Calculated properties

| crystal | symmetry | system | theory | remark | result | measured |
|---|---|---|---|---|---|---|
| LuScLa$_{2}$O$_{6}$ | #6 | - | PBE | doubtful | lattice constant a 6.136 angstrom | - |
| Ti$_{3}$TaSi$_{4}$ | #47 | under 4.5 GPa | r²SCAN | - | lattice constant a 3.548 angstrom; b 4.296 angstrom; c 7.529 angstrom; theoretical density 6.321 g/cm³; mean NN distance 2.579 angstrom; shortest Ta–X distance (X in the first shell) 2.612 angstrom | - |
| SmKO2 | P63/mmc | - | PBEsol | - | lattice constant a 3.577 angstrom; c 14.14 angstrom; theoretical density 4.692 g/cm³; mean NN distance 2.363 angstrom | SmKO2 (α-NaFeO2 type, R-3m): density = 5.45 g/cm³ (X-ray density) |
| Ag$_{4}$GeCS$_{6}$ | #8 | - | PBE | - | lattice constant a 7.005 angstrom; b 11.81 angstrom; c 7.047 angstrom; theoretical density 4.042 g/cm³; mean NN distance 2.134 angstrom; angle β between the conventional lattice vectors a and c 93.55 degrees | - |
| PbNa | #123 | - | PBEsol | - | lattice constant a 3.330 angstrom; c 4.955 angstrom; theoretical density 6.956 g/cm³; mean NN distance 3.330 angstrom | - |
| PtTiSi$_{2}$ | #6 | uniaxial strain ε = +1% along [100] | PBEsol | - | lattice constant a 5.648 angstrom; b 3.342 angstrom; c 12.87 angstrom; theoretical density 8.179 g/cm³; mean NN distance 2.492 angstrom; shortest Ti–X distance (X in the first shell) 2.523 angstrom | - |
| TaSF$_{2}$ | #123 | (001) biaxial strain, ε = +1% | PBEsol | - | lattice constant a 4.091 angstrom; c 4.660 angstrom; theoretical density 5.344 g/cm³; mean NN distance 2.117 angstrom; shortest S–X distance (X in the first shell) 2.330 angstrom; longest S–neighbour distance in the first coordination sphere 2.330 angstrom | - |
| BiFeO3 | R3c | no spin | PBEsol | - | lattice constant a 5.402 angstrom; c 12.85 angstrom; theoretical density 9.595 g/cm³; mean NN distance 2.005 angstrom | BiFeO3 (rhombohedral R3c): density = 8.33 g/cm³ (powder, X-ray density, XRD Rietveld); BiFeO3 (R3c): a = 5.564, c = 13.835 Å (296 K, diffraction) |
| ordered TiCl$_{1.5}$I$_{1.5}$ | #6 | uniaxial strain ε = +0.75% along [010] | PBE+D3(BJ) | - | lattice constant a 6.343 angstrom; b 5.977 angstrom; c 6.969 angstrom; theoretical density 4.087 g/cm³; mean NN distance 2.540 angstrom; shortest I–X distance (X in the first shell) 2.749 angstrom | - |
| Ni$_{4}$Mo | #87 | - | PBE | - | lattice constant a 5.731 angstrom; c 3.558 angstrom; theoretical density 9.397 g/cm³; mean NN distance 2.537 angstrom; shortest Ni–X distance (X in the first shell) 2.535 angstrom; longest Ni–neighbour distance in the first coordination sphere 2.567 angstrom | a = 5.683, c = 3.592 Å (β, tetragonal) |
| NiCoFe | #44 | (001) biaxial strain, ε = +1% | PBE | - | lattice constant a 2.499 angstrom; b 3.613 angstrom; c 7.524 angstrom; theoretical density 8.483 g/cm³; mean NN distance 2.496 angstrom; shortest Fe–X distance (X in the first shell) 2.495 angstrom | - |
| NbTaLi$_{2}$O$_{6}$ | #148 | uniaxial strain ε = +3% along [0001] | PBE | - | lattice constant a 5.163 angstrom; c 14.27 angstrom; theoretical density 5.803 g/cm³; mean NN distance 2.003 angstrom; shortest Ta–X distance (X in the first shell) 2.009 angstrom; longest Ta–neighbour distance in the first coordination sphere 2.009 angstrom | - |
| PtNi3CuAl3 | P4mm | - | PBE | - | lattice constant a 2.914 angstrom; c 11.81 angstrom; theoretical density 8.538 g/cm³; mean NN distance 2.506 angstrom | - |
| GaInNSb | #160 | (0001) biaxial strain, ε = -1% | PBEsol | - | lattice constant a 3.833 angstrom; c 19.86 angstrom; theoretical density 6.314 g/cm³; mean NN distance 2.175 angstrom; shortest N–X distance (X in the first shell) 1.932 angstrom; longest N–neighbour distance in the first coordination sphere 1.932 angstrom | - |
| NaGe2N3 | Cmc21 | - | PBE | - | lattice constant a 9.961 angstrom; b 5.850 angstrom; c 5.190 angstrom; theoretical density 4.618 g/cm³; mean NN distance 1.933 angstrom; shortest Ge–X distance (X in the first shell) 1.815 angstrom | a = 9.866, b = 5.783, c = 5.122 Å (powder, time-of-flight neutron diffraction, on the paper's own axes) |
| VHf$_{2}$AlO$_{8}$ | #82 | (001) biaxial strain, ε = +3.6% | PBE | - | lattice constant a 5.085 angstrom; c 10.19 angstrom; theoretical density 7.095 g/cm³; mean NN distance 1.879 angstrom; shortest V–X distance (X in the first shell) 1.769 angstrom; longest V–neighbour distance in the first coordination sphere 1.769 angstrom | - |
| GST-225 | #8 | - | r²SCAN | - | lattice constant a 13.60 angstrom; b 6.083 angstrom; c 9.575 angstrom; theoretical density 5.957 g/cm³; mean NN distance 2.818 angstrom; angle β between the conventional lattice vectors a and c 133.7 degrees | Ge2Sb2Te5 (phase not stated): density = 6.15 g/cm³ (approximate) |
| ordered W$_{0.25}$Mo$_{0.75}$Te$_{2}$ | #44 | - | rev-vdW-DF2 | - | lattice constant a 3.535 angstrom; b 28.13 angstrom; c 6.123 angstrom; theoretical density 8.140 g/cm³; mean NN distance 2.732 angstrom; shortest W–X distance (X in the first shell) 2.733 angstrom | - |
| V$_{2}$BiLiO$_{7}$ | #5 | - | PBEsol | - | lattice constant a 7.114 angstrom; b 8.733 angstrom; c 4.918 angstrom; theoretical density 4.730 g/cm³; mean NN distance 1.788 angstrom; angle β between the conventional lattice vectors a and c 98.98 degrees | - |
| rock salt cesium chloride | #225 | uniaxial strain ε = -1% along [111] | PBEsol | - | lattice constant a 6.895 angstrom; theoretical density 3.412 g/cm³; mean NN distance 3.448 angstrom; shortest Cs–X distance (X in the first shell) 3.448 angstrom; longest Cs–neighbour distance in the first coordination sphere 3.448 angstrom; mean transverse normal strain 0.384 % | unstrained CsCl (halite type, Fm-3m): density = 3.23 g/cm³ (high-temperature phase); unstrained CsCl (rock-salt, Fm-3m): a = 7.034 Å |
| ordered Ga$_{0.5}$Al$_{0.5}$P | #8 | (010) biaxial strain, ε = +3% | PBE | - | lattice constant a 20.77 angstrom; b 3.830 angstrom; c 6.580 angstrom; theoretical density 3.020 g/cm³; mean NN distance 2.402 angstrom; shortest Ga–X distance (X in the first shell) 2.404 angstrom | - |
| ordered In$_{0.25}$Al$_{0.75}$As | #38 | - | PBE | - | lattice constant a 4.132 angstrom; b 8.264 angstrom; c 11.68 angstrom; theoretical density 4.126 g/cm³; mean NN distance 2.501 angstrom | - |
| SiGe | P3m1 | +1% uniaxial strain along [0001] | PBEsol | - | lattice constant a 3.925 angstrom; c 9.713 angstrom; theoretical density 3.871 g/cm³; mean NN distance 2.398 angstrom; shortest Si–X distance (X in the first shell) 2.368 angstrom; longest Si–neighbour distance in the first coordination sphere 2.421 angstrom | - |
| Mn2PI | R-3m | - | PBE | - | lattice constant a 3.835 angstrom; c 19.06 angstrom; theoretical density 5.496 g/cm³; mean NN distance 2.596 angstrom | - |
| NiAs-type PbPt | - | - | PBEsol | - | lattice constant a 4.293 angstrom; c 5.465 angstrom; theoretical density 15.32 g/cm³; mean NN distance 2.781 angstrom; shortest Pt–X distance (X in the first shell) 2.733 angstrom; longest Pt–neighbour distance in the first coordination sphere 2.830 angstrom | a = 4.258, c = 5.467 Å (anti-NiAs type, 298 K) |
| ordered Ta$_{0.5}$Nb$_{0.5}$O$_{2}$ | #47 | uniaxial strain ε = +0.5% along [010] | r²SCAN | - | lattice constant a 2.874 angstrom; b 7.037 angstrom; c 7.011 angstrom; theoretical density 7.912 g/cm³; mean NN distance 2.008 angstrom; shortest Nb–X distance (X in the first shell) 2.004 angstrom | - |
| CrMn2Ni3P3 | Amm2 | -3% biaxial strain in the (010) plane | PBEsol | - | lattice constant a 3.335 angstrom; b 10.27 angstrom; c 5.655 angstrom; theoretical density 7.387 g/cm³; mean NN distance 2.220 angstrom; shortest Mn–X distance (X in the first shell) 2.338 angstrom | - |
| titanium mononitride | #225 | under 9 GPa | PBEsol | - | lattice constant a 4.165 angstrom; theoretical density 5.687 g/cm³; mean NN distance 2.083 angstrom | TiN (NaCl type (B1), Fm-3m) at ambient pressure: a = 4.225 Å; TiN (cubic, Fm-3m) at ambient pressure: density = 5.44 g/cm³ (theoretical (X-ray) density) |
| MoSSe | #156 | - | PBE+D3(BJ) | - | lattice constant a 3.210 angstrom; c 24.78 angstrom; theoretical density 6.217 g/cm³; mean NN distance 2.454 angstrom; shortest Se–X distance (X in the first shell) 2.513 angstrom; longest Se–neighbour distance in the first coordination sphere 2.521 angstrom | MoSSe (P3m1): a = 3.25 Å (film, 1 layer, 13 K, STM height profile) |
| AlInSc$_{2}$O$_{6}$ | #187 | under 16 GPa | LDA | - | lattice constant a 3.293 angstrom; c 11.28 angstrom; theoretical density 5.138 g/cm³; mean NN distance 1.936 angstrom | - |
| beta-dimolybdenum nitride | - | (001) biaxial strain, ε = -2% | r²SCAN | - | lattice constant a 4.178 angstrom; c 8.108 angstrom; theoretical density 9.665 g/cm³; mean NN distance 2.091 angstrom; shortest N–X distance (X in the first shell) 2.091 angstrom; longest N–neighbour distance in the first coordination sphere 2.114 angstrom | unstrained Mo2N (β, tetragonal, I41/amd): a = 4.204 Å, density = 9.3 g/cm³ |
| InScO$_{3}$ | #194 | - | PBEsol | - | lattice constant a 3.431 angstrom; c 12.54 angstrom; theoretical density 5.399 g/cm³; mean NN distance 2.082 angstrom | - |